Simulation summary

1. hexagonal Mo3Nb2HfN6 (P-6m2), P-6m2-type order, 33% pairs of dissimilar atoms: PET-OMAD-S (machine-learned potential) energy per atom referenced to the P3m1 atomic arrangement 9.600 meV atom⁻¹
2. trigonal Mo3WSe2Te6 (P3m1): rev-vdW-DF2 mean atomic volume 24 Å³ per atom
3. HgMgSeTe (P4/mmm): DFT-PBEsol mean atomic volume 24 Å³ per atom
4. orthorhombic platinum silicide (Pnma): DFT-PBEsol DOS near EF (about ±0.2 eV) 0.223 states/eV per atom, total energy with respect to the P213 structure -202.8 meV atom⁻¹
5. cubic GaIn3P4 (P-43m), -2% axial strain in the [111] direction: PBE0@PBE calculated bandgap 2.3 eV [experimental value: In0.75Ga0.25P (P63mc): band gap = 1.6 eV (nanostructure, 10 K, photoluminescence assigned to band-to-band emission)]
6. cubic boron nitride, under 3 GPa: DFT-PBEsol static dielectric constant ε0 7 [experimental value: BN (F-43m) at ambient pressure: static permittivity = 7.1 (300 K, infrared reflectivity)]
7. cubic PbSnO3 (lead metastannate) (Pm-3m), under 10 GPa: PW91 calculated min. direct gap 3.018 eV [experimental value: PbSnO3 (Fd-3m) at ambient pressure: band gap = 2.8 eV (powder, UV-vis diffuse reflectance)]
8. tetragonal ZnAgZrC2 (I-4m2), under 3 GPa: MACE-MPA-0 (machine-learned potential) lowest q = 0 optical phonon frequency ν_opt (minus sign if imaginary) 43.62 cm⁻¹
9. orthorhombic HgSrAsBr (Pmm2): PET-MAD-S 1.6 (machine-learned potential) bulk modulus B 20 GPa
10. trigonal TiWSeTe3 (P3m1), under 1 GPa: rev-vdW-DF2 (remark: without LO-TO splitting) highest optical phonon frequency at Γ 299 cm⁻¹
11. hexagonal Ni3La7 (P63mc), (10-10) plane strained biaxially by +2%, remaining dimensions unchanged: MACE-MPA-0 (machine-learned potential) E_strain 4.920 meV atom⁻¹, mean biaxial stress (tension positive) 1.322 GPa
12. Fe2PtCo9 (P4/mmm): DFT-PBEsol total magnetic moment per atom 1.6 μ_B/atom
13. tetragonal AlSc2YN4 (P4/mmm): DFT-PBE bulk modulus B 179 GPa
14. orthorhombic ZnSiO3 (zinc metasilicate) (Ibam), biaxial ε∥ = +1%, (100) plane: DFT-PBEsol electron band mass 0.46 m0
15. trigonal MoSSe (P3m1): PBE+D3(BJ) bulk modulus B 58 GPa
16. hexagonal ZnNaCO3F (P-6m2): DFT (LDA) mean atomic volume 11 Å³ per atom
17. Zr4S5Se3, sheet: DFT-r2SCAN (remark: doubtful) electron band mass 0.45 m0
18. wurtzite mercury telluride: PET-OMat-S (machine-learned potential) Hill shear modulus 13.23 GPa, VRH Young's modulus 34.84 GPa, elastic constant C11 50.64 GPa, elastic constant C12 26.16 GPa, elastic constant C13 18.07 GPa, elastic constant C33 59.47 GPa [experimental value: HgTe (F-43m): shear modulus = 14.7 GPa, Young's modulus = 39.4 GPa (290 K, Hill average from single-crystal stiffnesses)]
19. Bi4P (I4/mmm): r²SCAN+D3(BJ) DOS near EF (about ±0.2 eV) 0.559 states/eV per atom
20. tetragonal HgCdTe2 (P-4m2), (100) plane strained biaxially by +2%, remaining dimensions unchanged: SevenNet-0+D3(BJ) (machine-learned potential) (remark: without LO-TO splitting) highest optical phonon frequency at Γ 134 cm⁻¹
21. orthorhombic LiS2O2Cl (Imm2): PBE+D3(BJ) calculated bandgap 1.9 eV
22. tetragonal In2PAs (P-4m2): DFT-PBEsol lowest q = 0 optical phonon frequency ν_opt (minus sign if imaginary) 55.56 cm⁻¹
23. PbSnSeTe (P4/mmm), +1% uniaxial strain along [110]: DFT-PBE calculated bandgap 0.0 eV
24. tetragonal CdLa2Ba2O6 (I4/mmm): DFT-PBEsol crystallographic density Dx 6.279 g cm⁻³, average nearest-neighbor distance 2.255 angstrom, cell parameter a 4.058 angstrom, lattice parameter c 24.44 angstrom, average of the 4 shortest interatomic distances from the Cd site 2.029 angstrom
25. rhombohedral GaSbSe2Te (R3m): DFT (LDA) heat of formation -0.2 eV atom⁻¹
26. orthorhombic LaGe (lanthanum monogermanide) (Pnma), constrained to the LaSi lattice: r²SCAN+rVV10 DOS near EF (about ±0.2 eV) 0.736 states/eV per atom
27. orthorhombic SnRe3S4Se4 (Pmm2): WC calculated bandgap 0.0 eV
28. rhombohedral Al2InScO6 (R3), biaxial ε∥ = -3%, (0001) plane: DFT-PBE (remark: doubtful) hole conductivity effective mass (directional harmonic mean) 1.520 m0
29. rhombohedral Co7Mo3Nb3 (R3m), -2% axial strain in the [0001] direction: DFT (LDA) mean atomic volume 12 Å³ per atom
30. SnGeSe2, ultrathin sheet, uniaxial ε = +2% along the shortest lattice translation: DFT (LDA) lowest q = 0 optical phonon frequency ν_opt (minus sign if imaginary) 49.45 cm⁻¹
31. rhombohedral In2B3N3As2 (R3m): DFT (LDA) (remark: doubtful: it includes the strain energy of another functional's geometry) heat of formation 0.0 eV atom⁻¹
32. hexagonal sodium antimonide (P63/mmc), biaxial ε∥ = +0.75%, (0001) plane: PBE+D3(BJ) calculated min. direct gap 0.544 eV [experimental value: unstrained Na3Sb (α, P63/mmc): band gap = 1.1 eV]